DFT results

* O'3-sodium nickel oxide (#12): r2SCAN+U, at 300 K with vibrations mean atomic volume 10.0 Å^3/atom [experiment: volume 9.98 Å³/atom (diffraction)]
* double perovskite cesium sodium iron chloride: r2SCAN meta-GGA (remark: with HSE06's ε∞) highest phonon frequency as q → 0 including the nonanalytic term 293 cm-1